Simulation summary

HfCo3B2 in P6/mmm, compare: mixture; PBE; equilibrium volume V0 (GGA-PBE) 10.25 A^3/atom; formation energy ΔEf at the Perdew–Burke–Ernzerhof level -0.578 eV atom⁻¹; vs experiment: volume 10.27 Å³/atom (diffraction)
PaCsSe3 in Pnma; r2SCAN+rVV10; net magnetization 0.00 μ_B/atom
PtIrMn2 in P4/mmm; r2SCAN; net magnetization 0.00 μ_B/atom
SnMgLiNa in P4/nmm, treated as non-magnetic; r2SCAN; ΔEf -0.34 eV atom⁻¹
Ti2Hg4O in P-3m1; r2SCAN; cell volume per atom 18.1 A^3/atom
Mn3K4F11 in P4mm; r2SCAN+U; net magnetization 0.22 μ_B/atom
ZnLa2Rb2Te5 in P21/m; r2SCAN+rVV10; cell volume per atom 39.8 A^3/atom
FeNd2RaO5 in I4/mcm; r2SCAN+U (remark: 4f moments left out); net magnetization 0.00 μ_B/atom
Hf2Lu2O7 in Ama2; HSE06; calculated minimum direct band gap 5.32 eV; calculated electronic band gap Eg with SOC included 5.29 eV; crystal density 9.82 g cm⁻³; E_compound − E_competing phases 52 meV/atom; vs experiment: Hf2Lu2O7 (defect-fluorite, Fm-3m): density 9.95 g/cm³
ZnMgB2O5 in P-1; r2SCAN+rVV10; net magnetization 0.00 μ_B/atom
FeAsO4 in I41md, transition: Néel; r2SCAN+rVV10 fit to orders, mean field; Néel temperature in the mean-field approximation from a fit to the energies of magnetic configurations 449 K
cubic Mn7BiO12; r2SCAN; cell volume per atom 10.3 A^3/atom
CrCsCl2F in P3121; r2SCAN; cell volume per atom 23.1 A^3/atom
VCoLiO4 in Imma; r2SCAN+U; ΔEf -2.14 eV atom⁻¹
ordered CsMg0.5Hg0.5F3 in Fm-3m; PBEsol, Reuss's bound at 300 K; Reuss lower bound on the bulk modulus at room temperature from GGA-PBEsol 57.5 GPa
ordered ZnSnSb0.5P1.5 in R3m; r2SCAN; net magnetization 0.00 μ_B/atom
MnO in Pm-3n; r2SCAN+U; net magnetization 0.00 μ_B/atom
BaLiSb in P4/nmm; HSEsol; calculated minimum direct band gap 0.65 eV; calculated electronic band gap Eg with SOC included 0.37 eV; crystal density 4.90 g cm⁻³; E_compound − E_competing phases -71 meV/atom
Cd3K5Rb5O8 in Cm; r2SCAN; ΔEf -1.21 eV atom⁻¹
MnLi5N4 in P-42m; r2SCAN; net magnetization 0.00 μ_B/atom
BaMgSiS4 in I-4; r2SCAN+rVV10; cell volume per atom 25.3 A^3/atom
Ga3SrTe4 in R-3m; r2SCAN+rVV10; net magnetization 0.00 μ_B/atom
PbInZr6 in Fm-3m; r2SCAN; rigidity modulus 48 GPa; elastic modulus 124 GPa
Lu3Pt4 in R-3; PBE; cell volume per atom 19.8 A^3/atom